Computed values

| formula | space group | system | theory | result | observed |
|---|---|---|---|---|---|
| LiBiSe2 | P-3m1 | - | r²SCAN | formation energy per atom -0.79 eV atom⁻¹ | - |
| Ba5H2Se3F10 | P1 | - | r2SCAN+rVV10 | density 5.10 g cm⁻³; formation energy with respect to competing phases 27 meV atom⁻¹; cohesive energy 4.78 eV atom⁻¹ | - |
| K2MnF6 (potassium manganese fluoride) | P-3m1, #164 | - | r2SCAN+U | net magnetization 0.00 Bohr magnetons per atom | - |
| EuAl3B | Pm-3m | - | r²SCAN | net magnetization 0.00 Bohr magnetons per atom | - |
| ordered HfSnSe2.5S0.5 | Pmn21, #31 | - | r²SCAN | formation energy per atom -1.14 eV atom⁻¹ | - |
| Li10B2N5 | Immm | - | r²SCAN | mean atomic volume 10.6 Å³ per atom | - |
| VBO4 | R-3 | temperature: 800 | PET-MAD corrected by r2SCAN, by classical dynamics | mean coefficient of linear thermal expansion between 300 and 800 K -4.1 ppm/K | - |
| PHF2 | Cmc21, #36 | - | r2SCAN+rVV10 | mean atomic volume 14.4 Å³ per atom | - |
| NaF(BF4) | P-1, #2 | - | r²SCAN | mean atomic volume 14.6 Å³ per atom | - |
| BaSi3 | I4/mmm | - | GGA-PBE | mean atomic volume 22.1 Å³ per atom | - |
| Heusler Ni2ZrGa | Fm-3m | - | r²SCAN | modulus of elasticity in shear 27 GPa; modulus of elasticity 77 GPa | - |
| ordered K1.5Na0.5S | P42/mcm, #132 | - | HSEsol | net magnetization 0.00 Bohr magnetons per atom | - |
| MnP (manganese phosphide) | Fm-3m, #225 | - | r²SCAN | maximum atomic magnetic moment μ_max 3.77 μ_B; volume magnetization μ_0M 1.44 T; absolute spin polarisation at the Fermi level 49 %; min(E_non-FM) − E_FM 5.1 meV per magnetic atom | MnP (Pnma): ordered moment 1.3 μB (for Mn), saturation moment per atom 0.645 μB (0 K) |
| NiMnGeO4 | Imma, #74 | - | r2SCAN+U | maximum atomic magnetic moment μ_max 4.19 μ_B; volume magnetization μ_0M 0.00 T; min(E_non-FM) − E_FM -17 meV per magnetic atom | - |
| BiMnF8 (bismuth manganese fluoride) | C2, #5 | - | r2SCAN+U+rVV10 | theoretical E_g (direct) 1.05 eV | - |
| Ga2Te3 (gallium telluride) | Imm2, #44 | - | r2SCAN+rVV10 | density 5.54 g cm⁻³; formation energy with respect to competing phases 11 meV atom⁻¹; cohesive energy 3.09 eV atom⁻¹ | Ga2Te3 (F-43m): cohesive energy 3.04 eV per atom (heats of formation); Ga2Te3 (α, F-43m): density 5.57 g/cm³ (300 K) |